{"formula": "Li3SeS2", "sg": "P4/mmm, No. 123", "case": "at 15 GPa", "xc": "PBEsol", "volume [Å^3/atom]": 13}
{"formula": "simple cubic Sb", "case": "at 1 GPa", "xc": "PBE", "volume [Å^3/atom]": 30, "experiment": "Sb (Pm-3m) at ambient pressure: volume = 31.55 Å³/atom (diffraction)"}